CHGNet 0.3.0 (machine-learned potential) run on Bi₂Se₂Te, atomically thin sheet, ε_biax = +0.8% in plane (remark: without LO-TO splitting) finished: top zone-centre optical mode = 98 cm-1
DFT-PBEsol run on BaSrTi2O6 (I4mm), +2% uniaxial strain along [100], other dimensions held finished: electron effective mass = 0.58 m_0
DFT-PBEsol run on orthorhombic TiGeO₄ (Cmmm, #65), +1% biaxial (010) strain at constant perpendicular cell length finished: frequency of the lowest Γ-point optical mode (negative values denote imaginary frequencies) = 30.57 cm-1
HSE06@PBE run on In2Ga2SSe3 (P3m1), +0.5% uniaxial strain along [1-100] finished: computed direct band gap = 0.982 eV
HSE06@PBE run on orthorhombic HfSnSi₂O₈ (Imm2, #44), (001)-plane biaxial strain: +1.6% finished: computed direct band gap = 4.752 eV
DFT-PBEsol run on rhombohedral NiHfSi₄ (R3̄m, #166) finished: V/N = 15.2 Å^3/atom
rev-vdW-DF2 run on hexagonal boron nitride (BN) (P6̄m2, #187), (0001)-plane biaxial strain: -3% finished: V/N = 8.3 Å^3/atom [measured: unstrained BN (F-43m): volume 5.91 Å³/atom (diffraction)]
DFT-PBEsol run on monoclinic GeSi₂N₄ (Pm, #6), +1.6% strain along [001], no Poisson relaxation finished: directionally averaged hole effective mass (harmonic mean) = 1.206 m_0, applied uniaxial stress (σ > 0 for tension) = 5.758 GPa
PET-OMat-S+D3(BJ) (machine-learned potential) run on In2Ga2Se3Te (P3m1) (remark: without LO-TO splitting) finished: top zone-centre optical mode = 253 cm-1
GFN1-xTB (tight binding) run on trigonal AlGaAs₂ (P3m1, #156), (0001)-plane biaxial strain: +2.4% finished: V/N = 23.6 Å^3/atom
DFT-PBE run on WTiO4 (Cmmm), +3.6% uniaxial strain along [100] finished: density of electronic states g(E) within roughly 0.2 eV on either side of the Fermi level = 0.643 states/eV per atom, strain energy = 20.24 meV/atom, applied uniaxial stress (σ > 0 for tension) = 16.22 GPa
PBE+D3(BJ) run on monoclinic PtTiS₂Se₂ (P2/m, #10) finished: theoretical density = 6.523 g cm⁻³, avg. NN distance r_NN = 2.456 Å, cell parameter a = 5.672 Å, b = 3.549 Å, c-axis lattice parameter = 5.896 Å, lattice parameter β (conventional cell) = 94.19 degrees